Simulation summary

Within GGA-PBE, ordered InP0.25As0.25Sb0.5 (space group No. 160) (biaxially strained by -0.5% in the (0001) plane) is found to have a density of states within about 0.4 eV of the Fermi level of 0.075 states/eV per atom.
The (10-10) facet of ordered Sn0.5Si0.5C (space group No. 186) (11.6 Å thick film) was studied in GGA-PBE, where its surface energy equals 1.58 J/m2.
Within LDA, a neutral interstitial H atom (H_i) in SnSi5C6 (space group No. 156) (36-atom simulation cell, with respect to the elemental phases) (remark: doubtful: it includes the strain energy of another functional's geometry) is found to have a defect formation energy of 2.02 eV.
Within BLYP, the (11-20) facet of LiFeN (space group No. 186) (8.8 Å thick film) (remark: doubtful) is found to have a work function of 3.16 eV.
Within GGA-PBE, ordered Ga1.5Al0.5S3 (space group No. 8) is found to have a lattice constant a of 15.59 Å, a lattice constant b of 3.672 Å and a lattice constant c of 7.093 Å.
The (010) facet of VWSi4 (space group No. 65) (15.6 Å thick film) was studied in GGA-PBE, where its work function equals 4.39 eV.
Within r²SCAN, W2MoPtTe8 (space group No. 6) (remark: doubtful: it includes the strain energy of another functional's geometry) is found to have an energy of mixing from WMoTe4 and WPtTe4 in the P21/m structure of 57.97 meV/atom.
Within HSEsol, the (11-20) facet of ordered CdSe0.5Te0.5 (space group No. 156) (6.6 Å thick film) is found to have an ionization energy of 6.16 eV.
The (100) facet of Ga2AlBi3 (space group No. 119) (9.0 Å thick film) was studied in GGA-PBE, where its ionization energy equals 4.09 eV.
Within LDA, the (001) facet of Mn (space group No. 225) (10.5 Å thick film) (remark: doubtful: it includes the strain energy of another functional's geometry) is found to have a surface energy of 3.91 J/m2.
A neutral Hf vacancy in epsilon-HfH2 (space group I4/mmm) (48-atom cell) was studied in rSCAN, where its density of states within about 0.4 eV of the Fermi level equals 0.194 states/eV per atom.
Nb2AsP (space group Imm2) was studied in PET-OMat-S (machine-learned potential), where its volume equals 17.0 Å³/atom.
LaIn6 (space group No. 125) was studied in revPBE (remark: doubtful: it includes the strain energy of another functional's geometry), where its energy of formation equals -0.22 eV/atom.
Within r²SCAN, ordered Hf0.5Zr0.5GeO4 (space group No. 82) is found to have a calculated widest gap near the Fermi level of 4.730 eV and a calculated gap between filled and empty levels of 4.730 eV.
Within PET-OMAD-S (machine-learned potential), ordered In0.5Al0.5P0.5Sb0.5 (space group No. 156) is found to have an elastic constant C44 of 18.71 GPa.
Within EAM (force field), the (010) facet of CoFe (space group No. 65) (12.0 Å thick film) is found to have a surface energy of 1.77 J/m2.
Within GGA-PBEsol, W2Mo (space group No. 69) is found to have a density of states within about 0.2 eV of the Fermi level of 0.516 states/eV per atom and a mean Fermi velocity of 7.420 10⁵ m/s.
W4Ta3Mo (space group Pm) was studied in GGA-PBEsol, where its calculated band gap equals 0.00 eV.
Within GGA-PBEsol, the (010) facet of Co2AgCu (space group No. 8) (3.9 Å thick film) is found to have a net moment of 0.91 μB/atom.
Within LDA, a 2D sheet of ordered In0.75Ga0.25Se0.75S0.25 (space group No. 8) (2-layer-thick film) (remark: doubtful) is found to have an electron affinity of 4.92 eV.
Within GGA-PBEsol, the (100) facet of TiPdSi2 (space group No. 31) (7.8 Å thick film) is found to have a mean distance to the nearest neighbour of 2.494 Å, a distance between the film's outermost nuclei of 6.080 Å and a shortest distance between two atoms of 2.450 Å.
Within r²SCAN, the (11-20) facet of ordered Ga0.4In0.6As (space group No. 160) (8.4 Å thick film) is found to have a mean distance to the nearest neighbour of 2.513 Å, a distance between the film's outermost nuclei of 7.118 Å and a shortest distance between two atoms of 2.425 Å.
Within GGA-PBE, Ge at the Ga position (Ge_Ga) (site 4 of 4) in Ga2BP3 (space group No. 6) (1 out of 8) is found to have a lattice constant a of 6.381 Å, a lattice constant b of 3.687 Å, a lattice constant c of 8.898 Å, a mean distance from the doped site to its 4 nearest neighbours of 2.331 Å and a change in volume per atom of -0.223 %.
Within GGA-PBE, the (010) facet of HfSiO4 (space group No. 65) (9.8 Å thick film) is found to have a calculated band gap of 0.95 eV. In the lab, bulk HfSiO4 (amorphous) shows a band gap of 6.0 eV.
A sheet of SnBiSbTe4 (space group R3m) (1 layer) was studied in LDA (remark: doubtful: it includes the strain energy of another functional's geometry), where its energy of formation equals -0.15 eV/atom.
ordered ZnS0.5Se0.5 (space group No. 160) was studied in HSE06@PBE, where its calculated widest gap near the Fermi level equals 2.578 eV and its calculated gap between filled and empty levels equals 2.578 eV.
Within PET-OMAD-S+D3(BJ) (machine-learned potential), Se5S4 (space group No. 1) is found to have an elastic Debye temperature of 224.4 K.
Within AM05, HfW3O8 (space group No. 1) (remark: doubtful: it includes the strain energy of another functional's geometry) is found to have an energy of formation of -2.06 eV/atom.
Ca at the K position (Ca_K) (14-fold site) in K2H4PN (space group No. 6) (1 out of 8) was studied in GGA-PBE, where its mean distance from the doped site to its 14 nearest neighbours equals 3.090 Å and its change in volume per atom equals -3.842 %.
Within r²SCAN, a sheet of Bi2Sb2SeTe5 (remark: doubtful) is found to have an electron affinity of 4.39 eV.
AlB3Sb2As2 (space group No. 35) was studied in PET-OMAD-S+D3(BJ) (machine-learned potential), where its bulk modulus equals 96 GPa.
Within MACE-MPA-0 (machine-learned potential), t-ZrO2 is found to have a volume of 11.8 Å³/atom. As measured, it has a volume of 11.13 Å³/atom (diffraction).